PBEsol run on tetragonal ordered Sc0.6In0.4N (I4/mmm, tetragonal) finished: atomic volume = 12 Å^3/atom
PBEsol run on orthorhombic ordered In0.8Al0.2Sb (Imm2, orthorhombic) finished: atomic volume = 34 Å^3/atom
PBEsol run on tetragonal TiBaO2S (P4/mmm, tetragonal), at 2.5 GPa finished: lattice constant a = 4.063 angstrom, unit cell dimension c = 4.717 angstrom, ρ = 5.314 g/cm^3, mean nearest-neighbour distance = 2.265 angstrom, shortest O–X distance (X in the first shell) = 2.032 angstrom, maximum distance from O to its first-shell neighbors = 2.032 angstrom
r2SCAN run on trigonal Al12CuAgPt2 (P3m1, trigonal), at 20 GPa finished: density of states within about 0.4 eV of the Fermi energy = 0.300 states/eV per atom
PBEsol run on hcp elemental cadmium (P63/mmc, hexagonal), at 4.5 GPa (remark: doubtful: the cell may not be fully relaxed) finished: lattice constant a = 3.009 angstrom, unit cell dimension c = 4.970 angstrom, ρ = 9.581 g/cm^3, mean nearest-neighbour distance = 3.009 angstrom, shortest Cd–X distance (X in the first shell) = 3.009 angstrom, maximum distance from Cd to its first-shell neighbors = 3.032 angstrom [measured: Cd (P63/mmc) at ambient pressure: a = 2.979, c = 5.618 Å (diffraction); Cd (hcp, P63/mmc) at ambient pressure: density = 8650 kg/m³ (293 K)]
PBEsol run on monoclinic WZrO5 (Pm, monoclinic), +2% biaxial strain in the (001) plane finished: reciprocal of the direction-averaged inverse hole effective mass = 2.111 m₀, strain energy = 9.624 meV/atom, average in-plane normal stress (+ tensile, − compressive) = 5.853 GPa
PBEsol run on tetragonal W2PbBaO8 (I-4, tetragonal) (remark: doubtful) finished: reciprocal of the direction-averaged inverse hole effective mass = 2.801 m₀
WC run on tetragonal Al3CuNiPt (P4mm, tetragonal) finished: density of states within about 0.2 eV of the Fermi energy = 0.297 states/eV per atom
PBEsol run on alpha-hafnium metal finished: lattice constant a = 3.157 angstrom, unit cell dimension c = 4.988 angstrom, ρ = 13.77 g/cm^3, mean nearest-neighbour distance = 3.089 angstrom [measured: a = 3.188, c = 5.042 Å (HCP), density = 13.28 g/cm³ (298 K, from structural data)]
PBEsol run on Co (Fm-3m) (remark: doubtful) finished: C12 = 196.6 GPa, Hill-averaged Poisson ratio = 0.292, polycrystalline longitudinal sound velocity = 6.536 km s⁻¹ [measured: C12 = 160 GPa (298 K), Poisson's ratio = 0.337 (β (fcc), 298 K); Co (P63/mmc): longitudinal speed of sound = 5.732 km/s]
PBEsol run on tetragonal Al2YLuO6 (P4/mmm, tetragonal), at 4 GPa finished: CBM effective mass = 0.44 m₀
LDA run on cubic SnCd2SiO6 (Fm-3m, cubic) finished: density of states within about 0.2 eV of the Fermi energy = 0.020 states/eV per atom
PBE run on CdSb2SnS6, sheet (remark: doubtful: it includes the strain energy of another functional's geometry) finished: ΔHf = -0.1 eV per atom
PBEsol run on orthorhombic NiPt5Mn6 (Pmmm, orthorhombic) finished: magnetic moment = 2.2 Bohr magnetons per atom
PBEsol run on Ga5AlP6 (Cm) finished: ρ = 3.854 g/cm^3, mean nearest-neighbour distance = 2.353 angstrom, lattice constant a = 14.28 angstrom, b-axis lattice constant = 3.840 angstrom, unit cell dimension c = 9.170 angstrom, cell angle beta (conventional cell) = 105.9 degrees
PBE run on orthorhombic AlGa2NP2 (Imm2, orthorhombic) finished: lattice constant a = 3.643 angstrom, b-axis lattice constant = 3.706 angstrom, unit cell dimension c = 15.22 angstrom, ρ = 3.917 g/cm^3, mean nearest-neighbour distance = 2.183 angstrom, shortest P–X distance (X in the first shell) = 2.316 angstrom